1. LiSnNO in Pca21: DFT-PBEsol formation energy -1.01 eV/atom
2. body-centered cubic Ti: DFT-PBEsol V/N 16.5 Å^3/atom [measured: volume = 17.68 Å³/atom (298 K, diffraction)]
3. half-Heusler ZrCoAs: MACE-MPA-0 (machine-learned potential) lowest zone-center optical phonon frequency (negative if imaginary) 212.8 cm-1
4. Ag4Cl3Br in P4/mmm: PET-MAD-S 1.6 (machine-learned potential) formation energy -0.48 eV/atom
5. LiPtCu in Imma, No. 74: LAK V/N 15.6 Å^3/atom
6. NbWO₄ in Cmmm, No. 65: DFT (LDA) cell length a 6.942 angstrom, cell parameter along the b axis 6.998 angstrom, cell length c 2.753 angstrom, density ρ 8.462 g/cm^3, average nearest-neighbor distance 1.980 angstrom, shortest W–neighbor distance in the first coordination shell 1.948 angstrom
7. Mg₃SSe₂ in I4̄m2, No. 119: DFT-PBEsol lowest zone-center optical phonon frequency (negative if imaginary) 67.56 cm-1
8. HfTa2NbC4 in Pmm2: DFT-PBEsol V/N 11.2 Å^3/atom